When Nb4Ni2C (space group Fd-3m, #227) is calculated with r²SCAN, the maximum phonon frequency is 658 cm^-1, the ⟨ωph⟩ is 242 cm^-1, the first-moment Debye temperature is 465 K, the largest frequency gap in the phonon band structure is 308 cm^-1, the ZPE is 45.1 meV per atom and the cv at 298 K is 0.304 J/(g K).
When brownmillerite (Ca2FeAlO5) is calculated with r²SCAN+U, the maximum phonon frequency is 886 cm^-1, the highest zone-centre LO frequency is 878 cm^-1, the ⟨ωph⟩ is 361 cm^-1, the first-moment Debye temperature is 693 K, the largest frequency gap in the phonon band structure is 8 cm^-1 and the ZPE is 67.2 meV per atom.
When ScZn2 (space group P63/mmc) is calculated with r²SCAN, the maximum phonon frequency is 256 cm^-1, the ⟨ωph⟩ is 152 cm^-1, the first-moment Debye temperature is 291 K, the largest frequency gap in the phonon band structure is 0 cm^-1, the ZPE is 28.2 meV per atom and the cv at 298 K is 0.406 J/(g K).
We ran r²SCAN+rVV10 on TiMoTe3F (space group P3m1, #156) (remark: may be too low, without LO-TO splitting) and found that its maximum phonon frequency is 404 cm^-1.
We ran r²SCAN on CuAlSeS (space group Cc, #9) and found that its maximum phonon frequency is 473 cm^-1, its highest zone-centre LO frequency is 473 cm^-1, its ⟨ωph⟩ is 219 cm^-1, its first-moment Debye temperature is 420 K, its largest frequency gap in the phonon band structure is 51 cm^-1 and its ZPE is 40.7 meV per atom.
When RuBe2 (space group P63/mmc, #194) is calculated with r²SCAN, the maximum phonon frequency is 798 cm^-1, the ⟨ωph⟩ is 401 cm^-1, the first-moment Debye temperature is 770 K, the largest frequency gap in the phonon band structure is 140 cm^-1, the ZPE is 74.7 meV per atom and the cv at 298 K is 0.454 J/(g K).
Experiment gives LaFeAsO (P4/nmm) a Debye temperature of 320 K (in the orthorhombic, antiferromagnetic phase, from the low-temperature heat capacity, on single crystals). When tetragonal LaFeAsO is calculated with r²SCAN, the maximum phonon frequency is 536 cm^-1, the highest zone-centre LO frequency is 528 cm^-1, the ⟨ωph⟩ is 211 cm^-1, the first-moment Debye temperature is 406 K, the largest frequency gap in the phonon band structure is 0 cm^-1 and the ZPE is 39.3 meV per atom.
We ran r²SCAN+U on NaCrSi2O6 (space group C2/c, #15) and found that its maximum phonon frequency is 1160 cm^-1, its highest zone-centre LO frequency is 1160 cm^-1, its ⟨ωph⟩ is 486 cm^-1, its first-moment Debye temperature is 933 K, its largest frequency gap in the phonon band structure is 96 cm^-1 and its ZPE is 90.5 meV per atom.